[PW91] Au, at 2 GPa: average DOS within approximately ±0.2 eV of the Fermi level = 0.278 states/eV per atom, mean magnitude of the group velocity on the Fermi surface = 13.57 10⁵ m/s, intraband plasma frequency ω_p (isotropic average) = 9.040 eV, ρ_0λ averaged over transport directions = 8.283 10⁻¹⁶ Ω m²; vs expt.: Au (Fm-3m) at ambient pressure: plasma energy 8.7 eV
[GW (G₀W₀@PBE)] monoclinic InSe: calculated energy band gap = 1.59 eV; vs expt.: InSe (R3m): band gap 1.35 eV (at an unstated temperature, from exciton peaks in transmission)
[PBEsol] ScInGa2O6 [P3m1], +0.5% biaxial strain in the (0001) plane: total energy per atom referenced to zero strain = 0.700 meV atom⁻¹, mean biaxial stress (tension positive) = 1.851 GPa
[PBE] Ba3HfNb2O9 [P4/mmm]: average DOS within approximately ±0.4 eV of the Fermi level = 0.186 states/eV per atom
[MEAM (force field)] Pt2Al3 [P-3m1, #164], ε_biax = -2.4% in the (0001) plane: atomic volume = 15.8 Å^3/atom
[MACE-MPA-0 (machine-learned potential)] Ba3HfTi2O9 [P4/mmm]: atomic volume = 13.7 Å^3/atom
[PET-MAD-S 1.6 (machine-learned potential)] LiPN2 [I-42d, #122], ε_biax = -0.5% in the (001) plane: atomic volume = 9.2 Å^3/atom; vs expt.: unstrained LiPN2 (I-42d): volume 9.31 Å³/atom (diffraction)
[PBEsol] Ta2O5 [Cmmm, #65], [010] axis strained uniaxially by -0.75%: atomic volume = 13.8 Å^3/atom; vs expt.: unstrained Ta2O5 (Pmmm): volume 12.73 Å³/atom (diffraction)
[GFN1-xTB (tight binding)] Ru3IrO8 [C2/m, #12], ε_biax = +1.5% in the (001) plane: atomic volume = 10.9 Å^3/atom
[PBE] Ba2TiSnO6 [P4mm, #99], ε_biax = -0.5% in the (001) plane: strain perpendicular to the (001) plane = 0.465 %
[SevenNet-0 (machine-learned potential)] wurtzite InSb [P63mc]: atomic volume = 36.6 Å^3/atom; vs expt.: InSb (F-43m): volume 34.12 Å³/atom (diffraction)
[rev-vdW-DF2] GeScGa3Te7 [P3m1, #156]: average DOS within approximately ±0.4 eV of the Fermi level = 0.376 states/eV per atom
[GFN1-xTB (tight binding)] Ga8SnGeO16 [P-1], -3% biaxial strain in the (010) plane (remark: doubtful: it relaxed to a cell whose proportions differ from the given one's by over 8%): atomic volume = 12.0 Å^3/atom
[PBE] Fe [Fm-3m, #225] (remark: doubtful): elastic stiffness coefficient c44 = 250.8 GPa, ν_VRH = 0.243, v_L (polycrystal) = 7.612 km s⁻¹, S-wave velocity of the polycrystalline material = 4.434 km s⁻¹, Debye temperature Θ_D from the average sound velocity = 673.9 K; vs expt.: Fe (Im-3m): Poisson's ratio 0.2888 (single crystal, resonant ultrasound at room temperature), longitudinal speed of sound 5950 m/s (polycrystal, electrolytic), transverse speed of sound 3.23 km/s (293 K, isotropic solid); Fe (phase not stated): Debye temperature 453 K (32 to 95 K, calorimetric, heat capacity Debye fit)
[PBE] W7Mo [C2/m]: unit-cell parameter a = 5.506 angstrom, length of lattice vector b = 8.990 angstrom, cell parameter along the c axis = 5.510 angstrom, ρ = 17.86 g cm⁻³, ⟨d_NN⟩ = 2.752 angstrom, interaxial angle β in the conventional cell = 109.5 deg
[LAK] laffittite (AgHgAsS3), ε_biax = -4.5% in the (001) plane: m_h* (harmonic average over directions) = 1.120 m₀